- rocksalt calcia (Fm-3m, No. 225): first-order quasi-harmonic phonons in HSE06 (with r²SCAN's k-mesh correction) mean atomic volume at 300 K from the HSE06 hybrid functional with lattice vibrations included 14.01 Å³ per atom, fraction of the positive contribution to thermal expansion canceled by modes with negative Grüneisen parameters at 300 K (HSE06) 0.00 %; vs expt.: volume = 13.91 Å³/atom (diffraction)
- AcGaO3 (Pm-3m, No. 221): r²SCAN V/N 12 Å³ per atom
- La10Te19 (P42/n, No. 86), (001) face: the study of adsorption in HSE06+D4 (starting from r²SCAN+rVV10's structures) adsorption energy of oxygen from HSE06 with the D4 dispersion correction 0.62 eV, adsorption energy of sulfur from HSE06 with the D4 dispersion correction -0.26 eV, E_ads(O) − E_ads(S) (HSE06+D4) 0.877 eV
- NbTeSe (P21/m): r²SCAN+D4 V/N 25 Å³ per atom
- Ti5Ru6Al (Immm, No. 71): r²SCAN B0 230 GPa
- AgIn2SbTe2 (I-4m2, No. 119): r²SCAN+rVV10 lowest energy change on exchanging the positions of two dissimilar atoms 0.47 eV
- ZrMoN (P4/nmm, No. 129), wavelength: 633, thickness: 10: r²SCAN, for the best-conducting or the mean polarisation (remark: above a zero of ε1 at 1.09 eV that is too damped to count) ħω_p of the lowest plasmon (most conductive polarisation or polarisation average) 15.54 eV
- SrCuSF (P4/nmm): the study of doping limits (r²SCAN, against HSE06's band edges) n-type Fermi-level limit below EC 1.86 eV, lowest Fermi level attainable by p-type doping, referenced to the VBM -0.63 eV
- HgZn2Se3 (Cc, No. 9): G₀W₀@r²SCAN (with r²SCAN's spin-orbit coupling added) calculated minimum direct band gap (G0W0+SOC) 1.45 eV, calculated offset of the smallest direct gap above the band gap in G0W0 with SOC 0.00 eV
- orthorhombic ZnSnN2 (Pna21): HSEsol V/N 13 Å³ per atom
- alpha-titanium nitride bromide (Pmmn, No. 59): r²SCAN+rVV10 V/N 18 Å³ per atom; vs expt.: volume = 18.26 Å³/atom (diffraction)
- ScPd2Sb (Fm-3m): r²SCAN mass per unit volume 8.90 g cm⁻³, E_hull (compound itself excluded from the hull) 105 meV atom⁻¹, E_coh 4.54 eV/atom, DOS at EF 0.32 per eV per atom
- Sc4SiTe3 (P63/mmc, No. 194): r²SCAN V/N 24 Å³ per atom
- CrTaO4 (I41md): r²SCAN mass per unit volume 7.57 g cm⁻³, E_hull (compound itself excluded from the hull) -17 meV atom⁻¹, E_coh 6.64 eV/atom
- TlSr16Co7Nb8O48 (Fm-3m, No. 225), without spin polarization: r²SCAN+U mass per unit volume 6.08 g cm⁻³
- BaSr3Ti4O12 (P4/mmm, No. 123): HSE calculated band gap Eg 3.3 eV; vs expt.: Ba0.25Sr0.75TiO3 (alloy, Pm-3m): band gap = 3.4 eV (film, UV-vis spectrophotometry)